{"compound": "Li4CaN2", "space_group": "I4_1/amd", "system": "under biaxial strain of +1.2% in the (001) plane", "method": "DFT (PBEsol)", "E(ε) − E(0) [meV/atom]": 1.313, "half-trace of the in-plane stress tensor (compression negative) [GPa]": 1.680}
{"compound": "In3Al3N2As4", "space_group": "P3m1", "method": "MACE-MPA-0 (machine-learned potential)", "minimum optical phonon frequency ω_min at the Γ point (imaginary modes negative) [cm^-1]": 30.51}
{"compound": "AuMnSb", "space_group": "I-4m2", "method": "DFT (PBE)", "remark": "doubtful: it includes the strain energy of another functional's geometry", "E_f [eV per atom]": 0.04}
{"compound": "Hf2N2O", "space_group": "P-3m1", "method": "hybrid DFT (HSE06)", "calculated band gap [eV]": 2.83}
{"compound": "Pb2ZrSnO6", "space_group": "P4mm", "method": "DFT (PBEsol)", "m_e* [m₀]": 0.36}
{"compound": "CoPdPt", "space_group": "P3m1", "method": "MACE-MPA-0 (machine-learned potential)", "Voigt–Reuss–Hill shear modulus [GPa]": 79.63, "Young's modulus E in the Hill approximation [GPa]": 211.8, "C11 [GPa]": 336.4, "C12 [GPa]": 159.6, "C13 [GPa]": 131.8, "C33 [GPa]": 347.9}
{"compound": "calcite-type VBO3", "space_group": "R-3c", "system": "+1% biaxial strain in the (0001) plane", "method": "DFT (PBE)", "ε_zz (z normal to the (0001) plane) [%]": -1.020}
{"compound": "Ag3CuIn4", "space_group": "Pmm2", "method": "DFT (PBEsol)", "density of states within about 0.2 eV of the Fermi energy [states/eV per atom]": 0.351}
{"compound": "CaOsO2S", "space_group": "P4/mmm", "method": "MACE-MPA-0 (machine-learned potential)", "remark": "doubtful: it relaxed to a cell whose proportions differ from the given one's by over 8%", "C44 [GPa]": 24.19, "polycrystalline Poisson's ratio ν (Hill average)": 0.347, "polycrystalline longitudinal sound velocity [km/s]": 5.696, "S-wave velocity of the polycrystalline material [km/s]": 2.754, "Θ_D (elastic) [K]": 374.9}
{"compound": "Cu2CaO2", "space_group": "I4_1/amd", "method": "DFT (PBE)", "volumetric mass density [g/cm³]": 4.847, "mean nearest-neighbor separation [Å]": 1.952, "unit cell dimension a [Å]": 5.343, "c-axis length [Å]": 9.562, "⟨d_NN⟩ (Ca site, 4-fold coordination) [Å]": 2.474}
{"compound": "GeIn2Te4", "system": "two-dimensional crystal", "method": "DFT (PBEsol)", "E_vac − E_F [eV]": 5.18}
{"compound": "rhodium monogermanide", "space_group": "P6_3/mmc", "method": "DFT (PBE)", "density of states within about 0.2 eV of the Fermi energy [states/eV per atom]": 0.374, "average band velocity magnitude at E_F [10⁵ m/s]": 7.518, "ΔE relative to Pm-3m [meV/atom]": -176.8}
{"compound": "Nb3As", "space_group": "Pm-3n", "method": "DFT (PBEsol)", "unit cell dimension a [Å]": 5.083, "volumetric mass density [g/cm³]": 8.945, "mean nearest-neighbor separation [Å]": 2.616, "shortest As nearest-neighbour distance [Å]": 2.841, "longest As bond length in the first coordination shell [Å]": 2.841}
{"compound": "VWO5", "space_group": "Pmn2_1", "system": "spin-unpolarized", "method": "DFT (r2SCAN)", "density of states within about 0.4 eV of the Fermi energy [states/eV per atom]": 0.340}
{"compound": "Ga2CS", "space_group": "R3m", "system": "uniaxially strained by +2% along [0001]", "method": "HSE06@PBE", "calculated band gap [eV]": 1.79}
{"compound": "CuSnO2", "space_group": "P4mm", "method": "LDA+U", "density of states within about 0.2 eV of the Fermi energy [states/eV per atom]": 0.416, "average band velocity magnitude at E_F [10⁵ m/s]": 3.347}
{"compound": "Ta6HfC7", "space_group": "Immm", "method": "DFT (LDA)", "remark": "doubtful: it includes the strain energy of another functional's geometry", "E_f [eV per atom]": -0.79}
{"compound": "BVO4", "space_group": "I-4", "system": "at 4 GPa", "method": "RPBE", "calculated band gap [eV]": 2.86}
{"compound": "Cd6S5Te", "space_group": "P3m1", "system": "-2.25% biaxial strain in the (0001) plane, other dimensions held", "method": "DFT (PBEsol)", "E(ε) − E(0) [meV/atom]": 12.53, "half-trace of the in-plane stress tensor (compression negative) [GPa]": -3.223}
{"compound": "Si11C", "space_group": "Pm", "system": "under biaxial strain of -1% in the (001) plane", "method": "DFT (r2SCAN)", "density of states within about 0.4 eV of the Fermi energy [states/eV per atom]": 0.047, "E(ε) − E(0) [meV/atom]": 2.889, "half-trace of the in-plane stress tensor (compression negative) [GPa]": -2.519}
{"compound": "niobium monoarsenide", "space_group": "P6_3/mmc", "experimental value": "NbAs (I41md): highest zone-centre phonon 268 cm⁻¹ (at room temperature, by Raman spectroscopy, on a single crystal)", "method": "PET-OMAD-S (machine-learned potential)", "remark": "without LO-TO splitting", "top zone-centre optical mode [cm^-1]": 252}
{"compound": "HgMnSSe", "space_group": "R3m", "system": "constrained to the CdMnSSe lattice", "method": "DFT (r2SCAN)", "density of states within about 0.4 eV of the Fermi energy [states/eV per atom]": 0.370, "largest local spin magnetic moment μ_spin [Bohr magnetons]": 3.960}
{"compound": "GeBi2S4", "system": "two-dimensional crystal", "method": "hybrid DFT (HSE06)", "remark": "doubtful", "E_vac − E_CBM [eV]": 5.99}
{"compound": "ZrHf4N5", "space_group": "Immm", "method": "DFT (r2SCAN)", "density of states within about 0.2 eV of the Fermi energy [states/eV per atom]": 0.282}
{"compound": "germanium", "space_group": "C2/m", "system": "at 1.5 GPa", "experimental value": "Ge (Fd-3m) at ambient pressure: density 5.323 g/cm³ (at STP)", "method": "DFT (LDA)", "volumetric mass density [g/cm³]": 6.814, "mean nearest-neighbor separation [Å]": 2.845, "shortest Ge nearest-neighbor distance [Å]": 2.845}
{"compound": "Ta2O5", "space_group": "Cmmm", "method": "DFT (PBEsol)", "ΔE relative to Cm [meV/atom]": -29.27}
{"compound": "GeBiInSe4", "system": "two-dimensional crystal", "method": "DFT (PBE)", "remark": "doubtful", "E_vac − E_CBM [eV]": 5.44}
{"compound": "WMo3", "space_group": "P4/mmm", "system": "+0.75% biaxial strain in the (001) plane", "method": "EAM (force field)", "V/N [Å3/atom]": 15.9}
{"compound": "Ir2FeSn", "space_group": "Fm-3m", "method": "LDA (VWN)", "density of states within about 0.2 eV of the Fermi energy [states/eV per atom]": 1.520, "average band velocity magnitude at E_F [10⁵ m/s]": 1.705, "spin polarisation of the electronic states near the Fermi level [%]": -70.35, "largest local spin magnetic moment μ_spin [Bohr magnetons]": 2.917}
{"compound": "Fe2N3", "space_group": "P-3m1", "method": "DFT (PBEsol)", "V/N [Å3/atom]": 8.0}
{"compound": "TaMn2 Laves phase", "method": "RPBE", "calculated band gap [eV]": 0.00}
{"compound": "Zn3S2Se", "space_group": "Cm", "system": "uniaxially strained by -0.8% along [100]", "method": "Stillinger-Weber (force field)", "V/N [Å3/atom]": 20.9}